Computed values

Within SevenNet-0 (machine-learned potential), Zn6SeS2Te3 in P31m is found to have an average volume per atom of 25 Å3/atom.
tetragonal lutetium niobate in No. 115 (external pressure of 7.5 GPa) was studied in r2SCAN, where its average volume per atom equals 11 Å3/atom.
2H-gallium phosphide (+1.5% uniaxial deformation along [1-100]) was studied in PET-OMAD-S (machine-learned potential), where its average volume per atom equals 20 Å3/atom. As measured, unstrained GaP (F-43m) has a volume of 20.24 Å³/atom (diffraction).
Within LDA, orthorhombic AlN3Sc2 in No. 71 (+3% (001) biaxial strain) is found to have an average volume per atom of 11 Å3/atom.